Calculated properties

Task: estimate the DFT-PBEsol result for CsAlSi (space group P-6m2) (remark: doubtful: the gap is so narrow that the bands may be crossed or inverted).
Answer: calculated band gap 0.14 eV

Task: estimate the HSE03+SOC result for C49 HfGe2 (+2% uniaxial deformation along [001], cell otherwise fixed).
Answer: calculated band gap 0.00 eV
Experimentally, unstrained HfGe2 (Cmcm) has a band gap of 0 eV (a metal, no gap).

Q: What does DFT-PBEsol give for Cd4Hg2S4TeSe (space group P1) (remark: doubtful: the gap is so narrow that the bands may be crossed or inverted)?
A: The calculated band gap is 0.14 eV.

Task: estimate the MS-PBEl result for Nb2Ag (space group P4/nmm).
Answer: calculated band gap 0.00 eV

Task: estimate the DFT (LDA) result for Hf2TaSe2Te4 (space group P3m1).
Answer: calculated band gap 0.00 eV

Task: estimate the DFT-HSE06 result for InGa4PAs4 (space group R3m) (under 3 GPa).
Answer: calculated band gap 1.14 eV

Task: estimate the HSE06+D3(BJ) result for Sr2CuZn (space group R3m) (at the lattice parameters of Ba2CuZn).
Answer: calculated band gap 0.00 eV

Task: estimate the DFT-PBEsol result for ZrTaV10 (space group C2/m).
Answer: calculated band gap 0.00 eV

Task: estimate the DFT-HSE06 result for ordered Sn0.25Si0.75 (space group Imm2).
Answer: calculated band gap 0.69 eV

Q: What does evGW@r²SCAN give for RbAg2YCl6 (space group R-3) (at the lattice parameters of KAg2YCl6)?
A: The calculated band gap is 6.42 eV.

Q: What does DFT-HSE06 give for LiRu2Si (space group Fm-3m) (on the lattice of LiCo2Si)?
A: The calculated band gap is 0.00 eV.

Task: estimate the DFT-HSE06 result for BeCd3S2Se2 (space group R3m).
Answer: calculated band gap 1.83 eV

Task: estimate the HSE06+D3(BJ) result for ZrTeS4 (space group P2/m).
Answer: calculated band gap 1.30 eV

Q: What does rSCAN give for ordered IrAl0.5Ga0.5 (space group Fm-3m)?
A: The calculated band gap is 0.00 eV.

Q: What does MS-B86bl give for LaLu3N2Se2F2 (space group Cm)?
A: The calculated band gap is 1.87 eV.

Task: estimate the DFT-HSE06 result for B1 TaC (+1.6% biaxial (110) strain at constant perpendicular cell length).
Answer: calculated band gap 0.00 eV

Q: What does DFT-r2SCAN give for Ti2CuPdAl2 (space group C2/m)?
A: The calculated band gap is 0.00 eV.

Task: estimate the DFT-HSE06 result for AgZr2Au3 (space group P4/mmm).
Answer: calculated band gap 0.00 eV

Q: What does DFT-HSE06 give for ZrNb2W (space group P4/mmm)?
A: The calculated band gap is 0.00 eV.

Task: estimate the DFT-HSE06 result for vacancy-ordered double perovskite Cs2ZrBr6.
Answer: calculated band gap 3.86 eV
When Cs2ZrBr6 (Fm-3m) is measured, the optical gap is 3.76 eV (nanostructure, UV-visible absorption onset).

Task: estimate the DD-r²SCANH result for Sc5YO9 (space group P3m1).
Answer: calculated band gap 5.74 eV

Task: estimate the LAK result for Ti2FeIr2PdAl2 (space group P-4m2) (+2% biaxial (001) strain at constant perpendicular cell length).
Answer: calculated band gap 0.00 eV

Q: What does rVV10 give for HfSn2S6 (space group R-3) (at 1.5 GPa)?
A: The calculated band gap is 0.21 eV.

Task: estimate the LDA (VWN)+SOC result for TiRh2In (space group P4/mmm).
Answer: calculated band gap 0.00 eV

Task: estimate the DFT-HSE06 result for Zn2Si2SbAs3 (space group C2).
Answer: calculated band gap 1.39 eV

Task: estimate the OFR2 result for SrPbLaTaO6 (space group Cm).
Answer: calculated band gap 3.10 eV

Task: estimate the DFT (LDA) result for α-Mg2C3 (+4.5% shear deformation between [001] and [010]).
Answer: calculated band gap 1.64 eV

Task: estimate the HISS+SOC result for Ta3In (space group P4/mmm) (+2.4% biaxial (100) strain at constant perpendicular cell length).
Answer: calculated band gap 0.00 eV

Task: estimate the r²SCAN+D3(BJ)-ATM result for HfNb2TaC4 (space group Pmmm).
Answer: calculated band gap 0.00 eV

Task: estimate the DFT-HSE06 result for La3AuZn2 (space group P4/mmm).
Answer: calculated band gap 0.00 eV

Task: estimate the optB88-vdW result for AuCd-type NbPt.
Answer: calculated band gap 0.00 eV
In experiments on NbPt (phase not stated), the band gap is 0 eV (a metal, no gap).

Q: What does DFT (LDA) give for rock-salt GeTe (remark: doubtful: the gap is so narrow that the bands may be crossed or inverted)?
A: The calculated band gap is 0.13 eV.
Experiment gives GeTe (R3m) an optical gap of 0.8 eV (crystalline, approximate absorption edge, probably Burstein-shifted above the true gap).